[RPBE] cubic perovskite cesium germanium trichloride: effective mass of electrons = 0.24 m₀
[GGA-PBEsol] As2 Cd2 Sr1 in P3̄m1, +2.4% biaxial strain in the (0001) plane: unit-cell edge length a = 4.548 Å, unit-cell parameter c = 7.213 Å, density = 5.941 g/cm^3, average nearest-neighbor distance = 2.841 Å, shortest As–X distance (X in the first shell) = 2.757 Å, maximum distance from As to its first-shell neighbors = 3.178 Å [experimental value: unstrained As2 Cd2 Sr1 (P-3m1): a = 4.46, c = 7.42 Å]
[HSE06 hybrid DFT] Pb3ZrHf2O9 in P4/mmm, on the lattice of Ba3ZrHf2O9: theoretical bandgap energy = 3.49 eV
[PET-OMAD-S (machine-learned potential)] As1 Ga2 N1 in P4̄m2: wavenumber of the lowest-lying optical phonon at the Brillouin zone centre (negative if imaginary) = 109.1 cm^-1